Computed values

## AuTeI in P21/c
HSE06 results
computed band gap: 1.39 eV
experimental value: optical gap 0.9 eV (approximate value, spectral reflectance)

## GdAlWO$_6$ in Pna2$_1$
HSE06 results
computed band gap: 4.92 eV

## Ca$_2$BiF$_7$ in Imm2
HSE06 results
computed band gap: 6.85 eV

## ordered Ba$_{1.5}$Ca$_{0.5}$Bi in P4/mmm
r²SCAN results
computed band gap: 0.00 eV

## spinel-type Fe$_2$AlO$_4$
PBE results
computed band gap: 0.00 eV

## CuCl in P6$_3$
r²SCAN results
computed band gap: 2.03 eV
experimental value: CuCl (F-43m): band gap 3.4 eV (4 K)

## Lu$_2$Co$_{17}$ in R-3m
r²SCAN results
computed band gap: 0.00 eV

## Ra$_2$CdBi$_2$ in Ibam
r2SCAN+rVV10 results
computed band gap: 0.58 eV

## RbBF$_4$ in I-4
HSE06 results
computed band gap: 9.85 eV

## K$_3$CuC$_4$ in Ibam
HSE06 results
computed band gap: 4.02 eV

## Zr$_2$CuIn$_5$ in I4/mmm
PBE results
computed band gap: 0.00 eV

## HfIrB in Pnma
r²SCAN results
computed band gap: 0.00 eV

## B4NaNi4Y in C2, No. 5
r²SCAN results
computed band gap: 0.00 eV

## AlVO$_4$ in Cmcm
HSE06 results
computed band gap: 4.75 eV

## Na$_2$AgYCl$_6$ in R-3
HSE06 results
computed band gap: 5.23 eV

## LiNbMoO$_6$ in P-4
an optimally tuned hybrid with spin-orbit coupling results
computed band gap: 3.92 eV

## CsWOF$_5$ in Imm2
HSE06+D3 results
computed band gap: 6.26 eV

## SrCa2F6 in Immm
evGW0 results
computed band gap: 11.56 eV

## BaPd$_2$Bi$_2$ in P2$_1$/m
r²SCAN results
computed band gap: 0.00 eV

## CsMgSF in Cmcm
HSE06 results
computed band gap: 3.53 eV

## Cs2HfF6 in Fm-3m
DD-r2SCANH with spin-orbit coupling results
computed band gap: 13.13 eV

## Re$_3$SiAs$_6$ in Fmm2
r2SCAN+rVV10 results
computed band gap: 1.17 eV

## CsAlI$_4$ in P2$_1$/m
HSE06 results
computed band gap: 4.19 eV

## CsAgBrCl$_2$ in I4/mmm
HSE06 results
computed band gap: 0.00 eV

## fergusonite LuNbO$_4$ in C2/c
DD-r2SCANH with spin-orbit coupling results
computed band gap: 6.01 eV

## CuZn2InSe4 in I-42m
r2SCAN+rVV10 results
computed band gap: 0.72 eV

## Rb2FeO2 in I4/mmm
r²SCAN results
computed band gap: 0.00 eV

## NaMnF4 in P21/c
HSE06 results
computed band gap: 3.89 eV

## Sr$_6$Lu$_{17}$AgO$_{32}$ in Pm
HSE06 results
computed band gap: 4.63 eV

## alpha-SnSe in Pnma
HSE06 results
computed band gap: 1.04 eV
experimental value: band gap 0.8 eV (orthorhombic layered (GeS type), single crystal, 300 K, optical reflectance)

## Na4Ta5W4H12 in I4/mmm
r²SCAN results
computed band gap: 0.00 eV

## RaBe$_2$N$_2$ in I4/mcm
HSE06 results
computed band gap: 1.83 eV